We ran r2SCAN shifted to the HSE06 gap on Na6CdSi2 (space group C2/m) and found that its refractive index extrapolated to infinite wavelength is 4.03, its electronic contribution to the dielectric constant is 16.2, its n(589 nm) is 2.78, its long-wavelength Δn is 1.197, its birefringence Δn at 589 nm is 0.328 and its direct-transition absorption onset at α = 1 × 10⁴ cm⁻¹ is 0.74 eV. When KScIn2Br6 (space group R-3) is calculated with r2SCAN+rVV10 shifted to the HSE06 gap, the refractive index extrapolated to infinite wavelength is 2.00, the electronic contribution to the dielectric constant is 4.02, the n(589 nm) is 2.10, the long-wavelength Δn is 0.009, the birefringence Δn at 589 nm is 0.011 and the Abbe number V_d is 14. We ran r2SCAN+rVV10 shifted to the HSE06 gap on C19H12BrN (space group P-1, No. 2) and found that its refractive index extrapolated to infinite wavelength is 1.98, its electronic contribution to the dielectric constant is 3.92, its n(589 nm) is 2.09, its long-wavelength Δn is 0.516, its birefringence Δn at 589 nm is 0.653 and its Abbe number V_d is 10. When SrYScTe4 (space group P2/m) is calculated with r2SCAN+rVV10 shifted to the HSE06 gap, the refractive index extrapolated to infinite wavelength is 2.79, the electronic contribution to the dielectric constant is 7.80, the n(589 nm) is 3.61, the long-wavelength Δn is 0.270, the birefringence Δn at 589 nm is 1.117 and the direct-transition absorption onset at α = 1 × 10⁴ cm⁻¹ is 1.99 eV. We ran r2SCAN shifted to the HSE06 gap on Rb2TeF8 (space group Imm2, No. 44) and found that its refractive index extrapolated to infinite wavelength is 1.45, its electronic contribution to the dielectric constant is 2.09, its n(589 nm) is 1.46, its long-wavelength Δn is 0.031, its birefringence Δn at 589 nm is 0.033 and its Abbe number V_d is 71. When Ca2AsP (space group R3m, No. 160) is calculated with r2SCAN+rVV10 shifted to the HSE06 gap, the refractive index extrapolated to infinite wavelength is 2.88, the electronic contribution to the dielectric constant is 8.31, the n(589 nm) is 3.42, the long-wavelength Δn is 0.856, the birefringence Δn at 589 nm is 1.726 and the direct-transition absorption onset at α = 1 × 10⁴ cm⁻¹ is 1.19 eV. When RbLi2Br3 (space group Immm, No. 71) is calculated with r2SCAN+rVV10 shifted to the HSE06 gap, the refractive index extrapolated to infinite wavelength is 1.71, the electronic contribution to the dielectric constant is 2.93, the n(589 nm) is 1.74, the long-wavelength Δn is 0.016, the birefringence Δn at 589 nm is 0.019 and the Abbe number V_d is 39. We ran r2SCAN+rVV10 shifted to the HSE06 gap on Cs2AgNp3S8 (space group P1, No. 1) and found that its refractive index extrapolated to infinite wavelength is 2.62, its electronic contribution to the dielectric constant is 6.85, its n(589 nm) is 2.24, its long-wavelength Δn is 0.654, its birefringence Δn at 589 nm is 0.134 and its direct-transition absorption onset at α = 1 × 10⁴ cm⁻¹ is 0.91 eV. We ran r2SCAN+rVV10 shifted to the HSE06 gap on CsLi2TeI (space group I4mm) and found that its refractive index extrapolated to infinite wavelength is 1.99, its electronic contribution to the dielectric constant is 3.95, its n(589 nm) is 2.07, its long-wavelength Δn is 0.005, its birefringence Δn at 589 nm is 0.010 and its Abbe number V_d is 17. When Pr2H2Br3Cl (space group P3m1, No. 156) is calculated with r2SCAN+rVV10 shifted to the HSE06 gap, the refractive index extrapolated to infinite wavelength is 2.05, the electronic contribution to the dielectric constant is 4.19, the n(589 nm) is 2.11, the long-wavelength Δn is 0.110, the birefringence Δn at 589 nm is 0.128 and the Abbe number V_d is 25. When C9H10N2O4S (space group P2_1, No. 4) is calculated with r2SCAN+rVV10 shifted to the HSE06 gap, the refractive index extrapolated to infinite wavelength is 1.74, the electronic contribution to the dielectric constant is 3.01, the n(589 nm) is 1.77, the long-wavelength Δn is 0.104, the birefringence Δn at 589 nm is 0.113 and the Abbe number V_d is 31. We ran r2SCAN+U shifted to the HSE06 gap on LaFeO2(O2) (space group P-1) and found that its refractive index extrapolated to infinite wavelength is 2.09, its electronic contribution to the dielectric constant is 4.39, its n(589 nm) is 2.17, its long-wavelength Δn is 0.216, its birefringence Δn at 589 nm is 0.274 and its Abbe number V_d is 19. We ran r2SCAN shifted to the HSE06 gap on Y2MnScS6 (space group P2_1/c, No. 14) and found that its refractive index extrapolated to infinite wavelength is 2.97, its electronic contribution to the dielectric constant is 8.79, its n(589 nm) is 3.00, its long-wavelength Δn is 0.233, its birefringence Δn at 589 nm is 0.336 and its direct-transition absorption onset at α = 1 × 10⁴ cm⁻¹ is 1.05 eV. We ran r2SCAN+rVV10 shifted to the HSE06 gap on KAgCl2 (space group P21/c) and found that its refractive index extrapolated to infinite wavelength is 1.77, its electronic contribution to the dielectric constant is 3.15, its n(589 nm) is 1.81, its long-wavelength Δn is 0.057, its birefringence Δn at 589 nm is 0.063 and its Abbe number V_d is 30. We ran r2SCAN shifted to the HSE06 gap+SOC on BaAgIrF6 (space group P312, No. 149) and found that its refractive index extrapolated to infinite wavelength is 1.58, its electronic contribution to the dielectric constant is 2.49, its n(589 nm) is 1.60, its long-wavelength Δn is 0.021, its birefringence Δn at 589 nm is 0.024 and its Abbe number V_d is 52. We ran r2SCAN+rVV10 shifted to the HSE06 gap on zinc indium selenide (space group P3m1, No. 156) and found that its refractive index extrapolated to infinite wavelength is 2.90, its electronic contribution to the dielectric constant is 8.42, its n(589 nm) is 3.47, its long-wavelength Δn is 0.227, its birefringence Δn at 589 nm is 0.816 and its direct-transition absorption onset at α = 1 × 10⁴ cm⁻¹ is 0.78 eV. Experimentally, ZnIn2Se4 (I-4) has an electronic permittivity of 6.84 (film, nanostructure, transmittance and reflectance). When C10H10N6 (space group P-1, No. 2) is calculated with r2SCAN+rVV10 shifted to the HSE06 gap, the refractive index extrapolated to infinite wavelength is 1.73, the electronic contribution to the dielectric constant is 2.98, the n(589 nm) is 1.76, the long-wavelength Δn is 0.126, the birefringence Δn at 589 nm is 0.134 and the Abbe number V_d is 33. We ran r2SCAN shifted to the HSE06 gap on Ca2InGaO5 (space group Cmc21) and found that its refractive index extrapolated to infinite wavelength is 1.88, its electronic contribution to the dielectric constant is 3.52, its n(589 nm) is 1.91, its long-wavelength Δn is 0.025, its birefringence Δn at 589 nm is 0.027 and its Abbe number V_d is 35. We ran r2SCAN+rVV10 shifted to the HSE06 gap on cinnabar-type mercury(II) selenide and found that its refractive index extrapolated to infinite wavelength is 3.13, its electronic contribution to the dielectric constant is 9.83, its n(589 nm) is 3.63, its long-wavelength Δn is 0.263, its birefringence Δn at 589 nm is 0.407 and its direct-transition absorption onset at α = 1 × 10⁴ cm⁻¹ is 1.63 eV. When HgSe (F-43m) is measured, the refractive index is 3.46 (at 589 nm). When HgSe (zincblende, F-43m) is measured, the electronic permittivity is 21. We ran r2SCAN shifted to the HSE06 gap on Li3CaVN3 (space group R-3, No. 148) and found that its refractive index extrapolated to infinite wavelength is 2.32, its electronic contribution to the dielectric constant is 5.36, its n(589 nm) is 2.44, its long-wavelength Δn is 0.077, its birefringence Δn at 589 nm is 0.050 and its Abbe number V_d is 15. When Na4MnN3 (space group C2/c, No. 15) is calculated with r2SCAN shifted to the HSE06 gap, the refractive index extrapolated to infinite wavelength is 2.02, the electronic contribution to the dielectric constant is 4.08, the n(589 nm) is 2.11, the long-wavelength Δn is 0.372, the birefringence Δn at 589 nm is 0.430 and the Abbe number V_d is 14. We ran r2SCAN shifted to the HSE06 gap on 2H-silver indium oxide and found that its refractive index extrapolated to infinite wavelength is 2.15, its electronic contribution to the dielectric constant is 4.61, its n(589 nm) is 2.23, its long-wavelength Δn is 0.076, its birefringence Δn at 589 nm is 0.100 and its direct-transition absorption onset at α = 1 × 10⁴ cm⁻¹ is 3.50 eV. We ran r2SCAN+U shifted to the HSE06 gap on iron(III) oxyfluoride (space group P4_2/m, No. 84) and found that its refractive index extrapolated to infinite wavelength is 1.99, its electronic contribution to the dielectric constant is 3.95, its n(589 nm) is 2.07, its long-wavelength Δn is 0.096, its birefringence Δn at 589 nm is 0.107 and its Abbe number V_d is 16. We ran r2SCAN shifted to the HSE06 gap on GeIrTe (space group P21) and found that its refractive index extrapolated to infinite wavelength is 4.29, its electronic contribution to the dielectric constant is 18.4, its n(589 nm) is 5.00, its long-wavelength Δn is 0.096, its birefringence Δn at 589 nm is 0.218 and its direct-transition absorption onset at α = 1 × 10⁴ cm⁻¹ is 1.33 eV.